Computed values

Compound  Space group  Case  Functional  Remark  Result  lab value
monoclinic Sn2S3Se  Cm  isolated sheet, 1 layer  LDA  -  computed smallest direct gap 0.991 eV  -
monoclinic In5N2As3  Cm  mercury-for-indium substitution (site 2 of 5), 1 in 15  GGA-PBEsol  -  lattice constant a 6.836 Å; lattice constant b 3.947 Å; lattice constant c 16.93 Å; mean distance from the doped site to its 4 nearest neighbours 2.541 Å; change in volume per atom -0.004 %  -
Ba2SrSi6  P-1  -  GGA-PBEsol  -  density of states within about 0.4 eV of the Fermi level 0.316 states/eV per atom  -
tetragonal AlIn2Ga2P5  I-4m2  -  LDA  -  mean electron mass 0.11 electron masses  -
monoclinic In3AlGa2P3As3  Cm  germanium-for-gallium substitution, 1 in 8  GGA-PBEsol  -  computed gap between filled and empty levels 0.000 eV  -
orthorhombic NbWO4  Cmmm  (010) face, 7.1 Å film  GGA-PBE  -  mean distance to the nearest neighbour 1.965 Å; distance between the film's outermost nuclei 6.936 Å; shortest distance between two atoms 1.894 Å  -
baddeleyite-type TaNO  -  (001) face, 7.7 Å film  GGA-PBE  -  mean distance to the nearest neighbour 1.957 Å; distance between the film's outermost nuclei 7.330 Å; shortest distance between two atoms 1.917 Å  -
rhombohedral Bi2Te3 (dibismuth tritelluride)  R-3m  isolated sheet, 3 layers  PBE+D3(BJ)  -  electron affinity 4.43 eV  Bi2Te3 (R-3m): electron affinity 5.2 eV
rhombohedral WSSe  R3m  isolated sheet, 1 layer  LDA  doubtful  mean electron mass 0.62 electron masses  -
tetragonal LaNiSi  I41md  -  GGA-PBE  doubtful: it includes the strain energy of another functional's geometry  energy of formation -0.71 eV per atom  -
tetragonal Sn3PbO4  I4mm  -  LDA  -  computed band gap 0.00 eV  -
monoclinic Mo2SSe3  P2/m  isolated sheet, 2 layers  LDA  -  ionization potential 5.14 eV  -
rock-salt zinc monoxide  Fm-3m  -  HSE  -  computed band gap 2.74 eV  ZnO (hexagonal): band gap 3.44 eV (direct, at low temperature)
trigonal RuAl2  P-3m1  (10-10) face, 9.9 Å film  GGA-PBEsol  -  work function 4.35 eV  -
GaAlN2  P3m1  (11-20) surface, 7.9 Å film  GGA-PBE  -  surface energy 1.91 J/m²  -
FePtSi2  P21  (001) surface, 4.7 Å film  GGA-PBE  doubtful  mean distance to the nearest neighbour 2.348 Å; distance between the film's outermost nuclei 2.885 Å; shortest distance between two atoms 2.314 Å  -
tetragonal BaSrCa8  P4/m  -  GGA-PBEsol  -  density of states within about 0.2 eV of the Fermi level 1.273 states/eV per atom  -
rhombohedral Y2ScGaN4  R3m  (11-20) face, 6.6 Å film  HSE  -  electron affinity 1.75 eV  -
C16 Zr2Ni  I4/mcm  -  GGA-PBE  -  lattice constant a 6.494 Å; lattice constant c 5.230 Å; density 7.263 g/cm³; mean distance to the nearest neighbour 2.711 Å; shortest distance between two atoms 2.615 Å  a = 6.487, c = 5.266 Å (diffraction), density 7.234 g/cm³ (single crystal, 293 K)
trigonal ZrSeTe  P3m1  isolated sheet, 2 layers  LDA  -  cleavage energy 0.26 J/m²  -
TiTaSi4  Amm2  (010) surface, 3.5 Å film  GGA-PBEsol  -  surface energy 2.25 J/m²  -
orthorhombic Al2PAs  Pmn21  -  GGA-PBEsol  -  shear modulus (Hill average) 42.57 GPa; Young's modulus (Hill average) 108.3 GPa; Poisson's ratio (Hill average) 0.272; Vickers hardness (empirical estimate) 6.428 GPa; longitudinal speed of sound in a polycrystal 6.656 km/s; transverse speed of sound in a polycrystal 3.723 km/s  -
hexagonal SnGe  P63mc  (10-10) face, 11.1 Å film, hydrogen-capped  LDA  -  surface energy relative to the bulk and H2 molecules 0.345 J/m²  -
rhombohedral HfZrC2  R-3m  -  GGA-PBE  -  lattice constant a 3.309 Å; lattice constant c 16.20 Å; density 9.525 g/cm³; mean distance to the nearest neighbour 2.334 Å; shortest distance between two atoms 2.328 Å  -